* hexagonal tripotassium bismuthide (space group P6₃/mmc, no. 194): r²SCAN ρ 3.138 g/cm³, mean distance to the closest neighbouring atom 3.560 angstrom, unit-cell parameter a 7.963 angstrom, unit cell dimension c 6.288 angstrom, average K-site bond length (12 nearest neighbors) 3.970 angstrom; vs experiment: density = 2.98 g/cm³ (hexagonal, calculated (X-ray) density), a = 6.18, c = 10.93 Å (Na3As type)
* Au₂ZnSiS₄ (space group I4̄2m, no. 121), at 4 GPa: rev-vdW-DF2 theoretical band gap 0.5 eV
* ZrSn3Se8 (space group P-3m1), +1.5% biaxial strain in the (0001) plane: PBE0@PBE theoretical band gap 1.4 eV
* SiGe (space group R3m, no. 160): LDA average volume per atom 21 Å³/atom
* ReMoO₆ (space group P4mm, no. 99): GGA-PBE average volume per atom 14 Å³/atom
* GeSi3 (space group R3m), -1% biaxial strain in the (0001) plane: PET-OMat-S (machine-learned potential) (remark: without LO-TO splitting) maximum zone-center phonon frequency (no LO-TO splitting) 495 cm-1; vs experiment: Si0.75Ge0.25 (diamond-type random alloy, Fd-3m): highest zone-centre phonon = 502 cm⁻¹ (film, 300 K, Raman scattering)
* HfMoN₂ (space group P3̄m1, no. 164): LDA bulk modulus B_0 330 GPa
* GeHfO₄ (space group P2₁/m, no. 11), +1.5% uniaxial strain along [100]: GGA-PBEsol (remark: doubtful: the cell may not be fully relaxed) lattice parameter b 3.892 angstrom, unit cell dimension c 8.894 angstrom, ρ 4.929 g/cm³, mean distance to the closest neighbouring atom 1.830 angstrom, shortest O–X distance (X in the first shell) 1.736 angstrom, distance from oxygen to the furthest atom in its first coordination sphere 2.111 angstrom
* SnMnBO₄ (space group Pnma, no. 62): PBE+U unit-cell parameter a 7.517 angstrom, lattice parameter b 5.880 angstrom, unit cell dimension c 8.350 angstrom
* Ba₃FeN₃ (space group P6₃/m, no. 176): GGA-PBEsol density of states within about 0.4 eV of the Fermi energy 0.343 states/eV per atom, largest local magnetic moment (spin contribution) 1.446 μ_B
* diarsenic tritelluride (As₂Te₃), freestanding sheet, -0.75% uniaxial strain along a shortest lattice vector: GGA-PBEsol in-plane lateral strain 0.451 %
* TiNi₂Au (space group Fm3̄m, no. 225): EAM (force field) (remark: doubtful: the cell is unstable against strain in DFT) arithmetic mean of the Voigt and Reuss shear moduli 31.05 GPa, polycrystalline Young's modulus (Hill) 86.52 GPa, elastic stiffness constant C11 141.7 GPa, elastic stiffness constant C12 131.3 GPa, elastic stiffness constant C44 80.45 GPa, Poisson's ratio ν_H in the Hill approximation 0.393
* NiMoP2 (space group P63/mmc), -1.2% uniaxial strain along [0001]: GGA-PBE avg. transverse strain ε_T 0.371 %
* h-tungstia (space group P6/mmm, no. 191): LDA average volume per atom 15 Å³/atom; vs experiment: volume = 14.99 Å³/atom (diffraction)
* TiTa₂Si₆ (space group C222, no. 21), -2% uniaxial strain along [010]: r²SCAN density of states within about 0.2 eV of the Fermi energy 0.218 states/eV per atom, total energy per atom referenced to zero strain 6.870 meV per atom, uniaxial normal stress (compression negative) -7.888 GPa
* ScCu₄In₃O₈ (space group C2/m, no. 12), -1.6% biaxial strain in the (001) plane: GGA-PBE total energy per atom referenced to zero strain 5.309 meV per atom, mean biaxial stress (tension positive) -3.534 GPa